First-principles data

- trigonal Sr<sub>3</sub>Mn<sub>2</sub>FeO<sub>9</sub> (No. 156): DFT-r2SCAN mean atomic volume 11.1 Å3/atom
- orthorhombic Mo<sub>2</sub>RuCo<sub>5</sub> (No. 38): DFT-r2SCAN (remark: doubtful: a missing or small moment may come from starting with too little spin, or none) mean atomic volume 11.7 Å3/atom
- tetragonal LiRhSi<sub>2</sub> (No. 129): DFT-HSE06 mean atomic volume 14.3 Å3/atom
- orthorhombic AgCNS, +2% uniaxial strain along [001]: PET-MAD-S 1.6 (machine-learned potential) mean atomic volume 20.4 Å3/atom [lab value: unstrained AgCNS (Pnnm): volume 20.16 Å³/atom (diffraction)]
- cubic Mg<sub>2</sub>RuH<sub>6</sub> (No. 225): DFT-HSE06 mean atomic volume 7.9 Å3/atom
- YP5 (P21/m), +2% uniaxial strain along [100]: DFT-r2SCAN mean atomic volume 20.7 Å3/atom
- trigonal PdTe<sub>2</sub>O<sub>6</sub>F<sub>2</sub> (No. 147): r²SCAN+rVV10 mean atomic volume 13.8 Å3/atom
- rhombohedral Co<sub>3</sub>PtPd (No. 160), spins ferromagnetic: DFT-PBEsol mean atomic volume 12.5 Å3/atom
- PbSrTi2O6 (I-42m), at 4 GPa: DFT-PBEsol mean atomic volume 11.7 Å3/atom
- tetragonal La<sub>2</sub>MnO<sub>4</sub> (No. 139): DFT-PBEsol mean atomic volume 13.2 Å3/atom
- orthorhombic ordered ScTe<sub>0.75</sub>Se<sub>0.25</sub> (No. 65), +2.4% uniaxial strain along [100]: DFT-r2SCAN mean atomic volume 24.5 Å3/atom
- trigonal Nb<sub>2</sub>Au<sub>4</sub>Cd<sub>3</sub> (No. 164): HSEsol mean atomic volume 17.9 Å3/atom
- tetragonal La<sub>2</sub>Ir<sub>4</sub>GaPb<sub>3</sub> (No. 115): DFT-r2SCAN mean atomic volume 22.3 Å3/atom
- cubic Rh<sub>3</sub>Co (No. 221): DFT-r2SCAN (remark: doubtful) mean atomic volume 13.3 Å3/atom
- triclinic C<sub>6</sub>H<sub>12</sub>S<sub>2</sub> (No. 2): r²SCAN+D3(BJ) mean atomic volume 9.9 Å3/atom
- hexagonal IrCu<sub>11</sub> (No. 189): BEEF-vdW mean atomic volume 12.6 Å3/atom